Q: What does GGA-PBEsol give for B4As3P (P-43m) (remark: doubtful)?
A: The ε(0) is 9.9.

Q: What does GGA-PBEsol give for Cs2K2CdAsP (R3m) (remark: doubtful)?
A: The ε(0) is 8.7.

Task: estimate the GGA-PBEsol result for YCuS2 (P3m1).
Answer: ε(0) 15.1

Q: What does GGA-PBEsol give for ZnCdSi2As4 (I-4) (remark: doubtful)?
A: The ε(0) is 15.6.

Q: What does GGA-PBEsol give for CsRb3Br4F4 (Amm2)?
A: The ε(0) is 9.3.

Q: What does GGA-PBEsol give for Rb2CaZn2Se3S (Cm)?
A: The ε(0) is 10.4.

Task: estimate the GGA-PBEsol result for Yb6O6SeS2 (P-31m).
Answer: ε(0) 13.4

Q: What does GGA-PBEsol give for SnS2 (Fd-3m) (remark: doubtful)?
A: The ε(0) is 13.7.
As measured, SnS2 (P-3m1) has a static permittivity of 6.2 (along c).

Task: estimate the GGA-PBEsol result for cubic BAs.
Answer: ε(0) 10.0

Q: What does GAM give for Rb2NiH4 (I4/mmm)?
A: The ε(0) is 5.8.

Task: estimate the r²SCAN result for Rb2KTa2NbO9 (P3m1).
Answer: ε(0) 44.3

Q: What does GGA-PBEsol give for HgAlBSnO6 (R3)?
A: The ε(0) is 26.8.

Q: What does GGA-PBEsol give for BiAlB2O6 (C2)?
A: The ε(0) is 6.8.

Task: estimate the GAM result for NaAg3ZrSe2S2 (Cmm2).
Answer: ε(0) 8.2

Task: estimate the GGA-PBEsol result for As2S5 (Fdd2).
Answer: ε(0) 9.9

Q: What does GGA-PBEsol give for Ba3WO6 (R-3)?
A: The ε(0) is 16.7.

Task: estimate the GGA-PBEsol result for TlHgGaF6 (P312).
Answer: ε(0) 9.8

Q: What does GGA-PBEsol give for RbAlS2 (C2/c)?
A: The ε(0) is 8.3.

Q: What does GGA-PBEsol give for Li2CdSiTe4 (I-42m) (remark: doubtful)?
A: The ε(0) is 9.8.

Task: estimate the GGA-PBEsol result for CdNb2O6 (C2/m).
Answer: ε(0) 17.3

Task: estimate the GGA-PBEsol result for Cs2KIrH6 (Fm-3m).
Answer: ε(0) 9.2

Task: estimate the GGA-PBEsol result for In3AlGa2P6 (Cm) (remark: doubtful).
Answer: ε(0) 13.1

Task: estimate the GGA-PBEsol result for CaPbMo2O8 (I-4).
Answer: ε(0) 16.7

Task: estimate the GGA-PBEsol result for SnSiGe2Se8 (C2).
Answer: ε(0) 11.4

Q: What does GGA-PBEsol give for AgBC4P4 (P-43m)?
A: The ε(0) is 4.1.

Task: estimate the GGA-PBEsol result for SrCaSe2S2 (Pnc2) (remark: doubtful).
Answer: ε(0) 12.1

Q: What does GGA-PBEsol give for ZnSnO3 (R32) (remark: doubtful)?
A: The ε(0) is 15.5.

Q: What does GGA-PBEsol give for AlSiO3 (P-31m)?
A: The ε(0) is 7.1.

Task: estimate the GGA-PBEsol result for Ag2Al2Se3Te (C2) (remark: doubtful).
Answer: ε(0) 10.0

Task: estimate the GGA-PBEsol result for Li2SrCaMg2Si2N6 (C2).
Answer: ε(0) 14.1

Q: What does GGA-PBEsol give for LuScCF2 (C2/m) (remark: doubtful)?
A: The ε(0) is 28.4.

Q: What does GGA-PBEsol give for In3Ga2P5 (I-4m2) (remark: doubtful)?
A: The ε(0) is 14.2.